Computed values

When BrLuO (Pmmn, No. 59) (on the lattice of ScOBr) is calculated with r²SCAN+D3(BJ), the theoretical band gap is 4.71 eV.
We ran rev-vdW-DF2 on PtSnTe₆Ti (Cm, No. 8) and found that its cell volume per atom is 28.4 Å³/atom.
When LuScGe2O7 (C2) is calculated with HSE06 hybrid DFT, the theoretical band gap is 5.90 eV.
We ran GGA-PBEsol on ordered Cd₀.₂Hg₀.₈Se (I-4, No. 82) (-3% biaxial strain in the (001) plane) and found that its cell volume per atom is 28.3 Å³/atom.
In the lab, NbO4Y (C2/c) at ambient pressure shows a volume of 12.22 Å³/atom (diffraction). We ran HSE06 hybrid DFT on tetragonal NbO₄Y (I4₁/a, No. 88) (at 3 GPa) and found that its cell volume per atom is 12.0 Å³/atom.
When AgAl₅Co₄ (P4/mmm, No. 123) is calculated with PBEsol+DMFT, the theoretical band gap is 0.00 eV.
We ran PET-MAD-S 1.6 (machine-learned potential) on Au₆La₂Si (P-3m1, No. 164) and found that its elastic constant C44 is 25.10 GPa, its Poisson's ratio (Voigt–Reuss–Hill average) is 0.405, its aggregate compressional wave velocity VP is 3.058 km s⁻¹, its S-wave velocity of the polycrystalline material is 1.224 km s⁻¹ and its Debye temperature derived from elastic moduli is 149.4 K.
In experiments on CSi (P3m1) at ambient pressure, the volume is 10.34 Å³/atom (diffraction). We ran PET-MAD-S 1.6 (machine-learned potential) on 21R-CSi (at 6 GPa) and found that its cell volume per atom is 10.1 Å³/atom.
When Ag₅Cu₄ (I4/mmm, No. 139) is calculated with EAM (force field), the lowest zone-center optical phonon frequency (negative if imaginary) is 47.02 1/cm.
We ran r2SCAN meta-GGA on double perovskite AlNbO₆Sr₂ (+1.5% biaxial strain in the (111) plane) and found that its theoretical band gap is 3.36 eV.
When AgMo₄Ru₅ (C2/m, No. 12) is calculated with r2SCAN meta-GGA, the density of states N(E) averaged over approximately EF ± 0.2 eV is 0.679 states/eV per atom.
We ran GGA-PBEsol on GeSiC (Ima2) (at 3 GPa) and found that its cell volume per atom is 13.1 Å³/atom.